Relaxed structures from a DFT study of Fe on C's site in SiC (F-43m); Fe relaxed off the site, like an interstitial beside a vacancy

They can include metastable forms, forms that only their symmetry keeps from distorting, and reference structures, such as a clean host or a free molecule. Many lattices were held, and may come from another functional.

A supercell with the defect (31 C, 1 Fe and 32 Si atoms, charge +3, net moment 3 μB), relaxed in r2SCAN:
64
Lattice="0 8.7081 0 -8.7081 0 0 0 0 8.7081" pbc="T T T"
C -3.259 1.079 1.08
C -5.437 3.272 1.097
C -1.128 3.286 1.069
C -7.629 5.45 1.08
C -3.269 5.44 1.084
C -5.423 7.581 1.069
C -1.081 7.628 1.105
Fe -6.733 1.976 1.977
Si -4.251 2.182 2.183
Si -0.205 2.249 2.249
Si -2.193 4.377 2.181
Si -6.527 4.458 2.183
Si -4.332 6.515 2.181
Si -0.011 6.515 2.181
Si -6.46 8.504 2.249
Si -2.194 8.698 2.181
C -5.437 1.097 3.273
C -1.128 1.069 3.287
C -7.612 3.272 3.273
C -3.255 3.278 3.279
C -1.096 5.442 3.263
C -5.431 5.454 3.279
C -7.64 7.581 3.287
C -3.267 7.613 3.263
Si -2.193 2.18 4.378
Si -4.346 4.363 4.364
Si -0.034 4.37 4.371
Si -6.529 6.515 4.378
Si -2.179 6.53 4.361
Si -4.339 8.675 4.371
Si -0.006 8.703 4.36
Si -6.527 2.182 4.459
C -3.269 1.083 5.44
C -1.096 3.262 5.442
C -7.625 5.44 5.44
C -3.264 5.445 5.446
C -5.447 7.613 5.442
C -1.088 7.621 5.444
C -7.629 1.079 5.451
C -5.431 3.278 5.455
Si -4.332 2.18 6.516
Si -0.011 2.18 6.516
Si -6.529 4.377 6.516
Si -2.179 4.361 6.531
Si -4.348 6.53 6.531
Si -0.016 6.524 6.524
Si -6.528 8.698 6.516
Si -2.185 8.693 6.524
C -5.423 1.069 7.582
C -1.081 1.104 7.629
C -7.64 3.286 7.582
C -3.267 3.262 7.614
C -5.447 5.442 7.614
C -1.088 5.444 7.622
C -7.604 7.628 7.629
C -3.265 7.621 7.622
Si -6.46 2.249 8.505
Si -0.093 8.616 8.617
Si -2.194 2.18 8.698
Si -4.338 4.37 8.675
Si -0.006 4.359 8.703
Si -6.528 6.515 8.698
Si -2.185 6.524 8.694
Si -4.35 8.703 8.703

A supercell with the defect (107 C, 1 Fe and 108 Si atoms, charge +3, net moment 3 μB), relaxed in r2SCAN:
216
Lattice="0 13.0622 0 -13.0622 0 0 0 0 13.0622" pbc="T T T"
C -7.605 1.08 1.08
C -3.272 1.088 1.088
C -9.79 3.272 1.098
C -5.443 3.267 1.086
C -1.131 3.291 1.071
C -7.623 5.439 1.088
C -11.982 5.457 1.08
C -3.277 5.452 1.084
C -9.796 7.619 1.086
C -5.443 7.619 1.086
C -1.094 7.621 1.087
C -11.975 9.79 1.088
C -7.61 9.785 1.084
C -3.264 9.798 1.091
C -9.771 11.932 1.071
C -5.441 11.969 1.087
C -1.079 11.983 1.109
Fe -11.086 1.976 1.975
Si -8.594 2.182 2.182
Si -4.362 2.179 2.179
Si -6.515 4.367 2.173
Si -2.216 4.382 2.185
Si -10.88 4.469 2.182
Si -8.695 6.547 2.173
Si -4.359 6.539 2.178
Si -0.012 6.547 2.179
Si -10.883 8.7 2.179
Si -6.523 8.703 2.178
Si -2.183 8.704 2.179
Si -8.68 10.847 2.185
Si -4.358 10.879 2.179
Si -0.006 10.851 2.182
Si -6.515 13.05 2.179
Si -2.211 13.056 2.182
Si -0.208 2.254 2.253
Si -10.808 12.854 2.253
C -9.789 1.098 3.274
C -5.443 1.086 3.267
C -1.13 1.071 3.291
C -11.965 3.274 3.274
C -7.602 3.279 3.279
C -3.274 3.268 3.268
C -5.442 5.447 3.266
C -1.094 5.444 3.262
C -9.783 5.46 3.279
C -11.976 7.619 3.267
C -7.615 7.62 3.266
C -3.268 7.62 3.265
C -9.794 9.788 3.268
C -5.442 9.794 3.265
C -1.095 9.791 3.268
C -11.991 11.932 3.291
C -7.618 11.968 3.262
C -3.271 11.967 3.268
Si -6.515 2.174 4.366
Si -2.216 2.184 4.382
Si -8.696 4.366 4.366
Si -4.361 4.361 4.36
Si -0.037 4.38 4.38
Si -10.888 6.547 4.366
Si -6.527 6.535 4.358
Si -2.187 6.539 4.361
Si -8.702 8.701 4.36
Si -4.355 8.708 4.358
Si -0.005 8.704 4.36
Si -10.878 10.847 4.382
Si -6.524 10.875 4.361
Si -2.182 10.88 4.358
Si -8.682 13.025 4.38
Si -4.359 13.057 4.36
Si -0.009 13.053 4.369
Si -10.88 2.182 4.469
C -7.623 1.088 5.44
C -5.442 3.266 5.447
C -1.095 3.261 5.445
C -11.974 5.44 5.44
C -7.617 5.445 5.446
C -3.269 5.443 5.443
C -9.796 7.62 5.447
C -5.442 7.62 5.444
C -1.092 7.619 5.444
C -7.619 9.794 5.443
C -3.266 9.796 5.444
C -9.801 11.967 5.445
C -5.443 11.97 5.444
C -1.091 11.971 5.444
C -11.983 1.079 5.457
C -3.277 1.084 5.453
C -9.783 3.279 5.46
C -11.978 9.785 5.453
Si -8.696 2.174 6.547
Si -4.359 2.178 6.539
Si -0.013 2.179 6.547
Si -10.888 4.367 6.547
Si -6.527 4.358 6.535
Si -2.187 4.361 6.539
Si -8.704 6.535 6.535
Si -4.356 6.534 6.534
Si -0.009 6.537 6.536
Si -10.885 8.703 6.539
Si -6.528 8.706 6.534
Si -2.181 8.708 6.534
Si -8.701 10.875 6.539
Si -4.354 10.881 6.534
Si -0.004 10.879 6.536
Si -10.883 13.049 6.547
Si -6.526 13.053 6.536
Si -2.183 13.058 6.536
C -9.796 1.086 7.619
C -5.443 1.087 7.62
C -1.094 1.086 7.622
C -11.976 3.267 7.619
C -7.615 3.266 7.62
C -3.269 3.265 7.62
C -9.796 5.447 7.62
C -5.442 5.444 7.62
C -1.092 5.444 7.619
C -11.975 7.619 7.62
C -7.619 7.62 7.62
C -3.266 7.62 7.621
C -9.797 9.794 7.62
C -5.442 9.796 7.621
C -1.09 9.796 7.621
C -11.976 11.969 7.622
C -7.619 11.97 7.619
C -3.266 11.972 7.621
Si -10.883 2.179 8.7
Si -6.523 2.178 8.703
Si -2.183 2.179 8.704
Si -8.701 4.361 8.701
Si -4.355 4.358 8.707
Si -0.005 4.36 8.703
Si -10.884 6.539 8.703
Si -6.528 6.534 8.706
Si -2.181 6.534 8.708
Si -8.704 8.708 8.707
Si -4.355 8.708 8.708
Si -0.005 8.707 8.707
Si -10.883 10.879 8.704
Si -6.528 10.881 8.708
Si -2.182 10.88 8.706
Si -8.702 13.057 8.703
Si -4.355 13.057 8.707
Si -0.003 13.059 8.701
C -11.974 1.088 9.79
C -7.61 1.084 9.785
C -3.264 1.091 9.798
C -9.794 3.268 9.788
C -5.442 3.265 9.794
C -1.095 3.268 9.791
C -7.619 5.443 9.794
C -3.266 5.444 9.796
C -11.978 5.452 9.785
C -9.797 7.62 9.794
C -5.442 7.62 9.796
C -1.09 7.621 9.797
C -11.971 9.798 9.798
C -7.618 9.796 9.796
C -3.265 9.797 9.797
C -9.794 11.967 9.791
C -5.441 11.972 9.797
C -1.087 11.975 9.799
Si -8.68 2.185 10.846
Si -10.877 4.383 10.846
Si -4.358 2.179 10.879
Si -0.006 2.183 10.851
Si -6.524 4.361 10.875
Si -2.182 4.359 10.88
Si -8.701 6.539 10.875
Si -4.354 6.534 10.881
Si -0.004 6.536 10.879
Si -10.883 8.704 10.879
Si -6.528 8.708 10.881
Si -2.182 8.706 10.88
Si -8.704 10.88 10.88
Si -4.356 10.88 10.88
Si -0.012 10.87 10.871
Si -2.192 13.05 10.871
Si -10.88 13.057 10.851
Si -6.526 13.059 10.879
C -9.772 1.071 11.932
C -11.991 3.29 11.932
C -5.441 1.086 11.969
C -1.079 1.109 11.983
C -7.618 3.262 11.968
C -3.271 3.268 11.967
C -9.801 5.444 11.968
C -5.444 5.444 11.97
C -1.091 5.444 11.971
C -11.976 7.621 11.969
C -7.619 7.619 11.97
C -3.266 7.621 11.972
C -9.795 9.791 11.967
C -5.441 9.796 11.972
C -1.087 9.799 11.976
C -11.953 11.984 11.983
C -7.618 11.972 11.971
C -3.264 11.975 11.976
Si -10.809 2.253 12.854
Si -6.515 2.18 13.049
Si -8.683 4.379 13.025
Si -10.882 6.548 13.049
Si -0.098 12.964 12.963
Si -2.211 2.183 13.056
Si -4.359 4.36 13.056
Si -0.008 4.369 13.053
Si -6.526 6.536 13.053
Si -2.183 6.536 13.058
Si -8.702 8.704 13.056
Si -4.355 8.707 13.057
Si -0.003 8.702 13.059
Si -10.88 10.851 13.056
Si -6.526 10.88 13.058
Si -2.192 10.871 13.051
Si -8.693 13.054 13.053
Si -4.361 13.059 13.059

A supercell with the defect (31 C, 1 Fe and 32 Si atoms, charge +3, net moment 3 μB), relaxed in HSE06 with r2SCAN's correction to the forces for the k-mesh:
64
Lattice="0 8.6873 0 -8.6873 0 0 0 0 8.6873" pbc="T T T"
C -3.251 1.076 1.078
C -5.428 3.26 1.088
C -1.128 3.281 1.065
C -7.611 5.437 1.078
C -3.261 5.427 1.079
C -5.406 7.559 1.065
C -1.076 7.612 1.105
Fe -6.743 1.944 1.946
Si -4.245 2.177 2.173
Si -6.511 4.442 2.173
Si -2.19 4.37 2.175
Si -4.317 6.497 2.175
Si -0.012 6.499 2.175
Si -2.188 8.676 2.175
Si -0.229 2.26 2.26
Si -6.427 8.459 2.26
C -5.429 1.087 3.261
C -1.129 1.062 3.284
C -7.6 3.258 3.261
C -3.25 3.268 3.27
C -5.42 5.438 3.27
C -1.095 5.427 3.256
C -7.625 7.558 3.284
C -3.26 7.593 3.256
Si -6.511 2.176 4.44
Si -2.191 2.176 4.369
Si -4.334 4.353 4.351
Si -0.032 4.36 4.358
Si -6.511 6.497 4.369
Si -2.172 6.516 4.35
Si -4.327 8.656 4.358
Si -0.005 8.682 4.352
C -7.611 1.076 5.438
C -3.261 1.078 5.428
C -5.419 3.268 5.44
C -1.095 3.253 5.429
C -7.61 5.426 5.428
C -3.256 5.431 5.433
C -5.434 7.593 5.429
C -1.085 7.602 5.434
Si -4.317 2.177 6.495
Si -0.011 2.176 6.498
Si -6.511 4.371 6.495
Si -2.171 4.353 6.514
Si -4.335 6.516 6.514
Si -0.012 6.512 6.511
Si -6.511 8.676 6.498
Si -2.175 8.675 6.511
C -5.406 1.063 7.56
C -1.075 1.102 7.614
C -7.625 3.282 7.56
C -3.26 3.254 7.594
C -5.434 5.428 7.594
C -1.085 5.431 7.604
C -7.585 7.612 7.614
C -3.256 7.602 7.604
Si -6.424 2.263 8.456
Si -0.078 8.609 8.608
Si -2.188 2.176 8.674
Si -4.326 4.362 8.654
Si -0.005 4.353 8.681
Si -6.511 6.5 8.674
Si -2.175 6.513 8.673
Si -4.334 8.683 8.681

A supercell with the defect (31 C, 1 Fe and 32 Si atoms, charge +3, net moment 3 μB), relaxed in PBEsol with r2SCAN's correction to the forces for the k-mesh:
64
Lattice="0 8.7165 0 -8.7165 0 0 0 0 8.7165" pbc="T T T"
C -3.263 1.077 1.078
C -5.439 3.277 1.102
C -1.124 3.281 1.071
C -3.275 5.441 1.086
C -7.64 5.454 1.078
C -5.435 7.592 1.071
C -1.085 7.631 1.106
Fe -6.689 2.027 2.026
Si -4.246 2.183 2.185
Si -0.17 2.229 2.228
Si -2.19 4.377 2.178
Si -6.533 4.47 2.185
Si -4.34 6.526 2.178
Si -0.01 6.522 2.181
Si -6.487 8.546 2.228
Si -2.194 8.707 2.181
C -5.438 1.098 3.278
C -1.124 1.069 3.284
C -7.618 3.278 3.278
C -3.256 3.282 3.284
C -1.098 5.445 3.263
C -5.434 5.461 3.284
C -7.648 7.592 3.284
C -3.272 7.619 3.263
Si -2.19 2.181 4.376
Si -4.347 4.369 4.367
Si -0.035 4.372 4.371
Si -6.536 6.526 4.376
Si -2.18 6.536 4.362
Si -4.344 8.681 4.371
Si -0.005 8.711 4.357
Si -6.532 2.184 4.467
C -3.275 1.083 5.443
C -1.098 3.262 5.447
C -7.634 5.441 5.443
C -5.454 7.619 5.447
C -1.09 7.626 5.447
C -7.64 1.077 5.455
C -5.434 3.283 5.462
C -3.267 5.45 5.451
Si -4.339 2.18 6.524
Si -0.01 2.183 6.52
Si -6.536 4.377 6.524
Si -2.18 4.364 6.534
Si -4.353 6.536 6.534
Si -0.016 6.528 6.526
Si -6.534 8.707 6.52
Si -2.189 8.7 6.526
C -5.434 1.069 7.594
C -1.086 1.103 7.632
C -7.648 3.282 7.594
C -3.271 3.262 7.621
C -5.454 5.445 7.621
C -1.09 5.445 7.628
C -7.613 7.631 7.632
C -3.271 7.626 7.628
Si -6.487 2.229 8.543
Si -0.101 8.616 8.613
Si -2.194 2.182 8.704
Si -4.345 4.371 8.68
Si -0.006 4.359 8.71
Si -6.534 6.522 8.704
Si -2.189 6.528 8.697
Si -4.358 8.711 8.71
